Computed values

crystal; symmetry; measured; theory; volume [Å³/atom]
UAs2; P4/nmm; volume 21.15 Å³/atom (diffraction); MACE-MPA-0 (a learned potential that was trained on PBE), at its own relaxed structure and not DFT's; 21
CaGeO3 perovskite; Pnma; volume 10.32 Å³/atom (diffraction); r2SCAN, at 300 K with vibrations; 10
rhombohedral LaAlO3; -; volume 11.05 Å³/atom (diffraction); optB86b-vdW; 11
α-Ti3AlC2; -; -; PBEsol, at 300 K with vibrations, on the crystal relaxed again in that; 13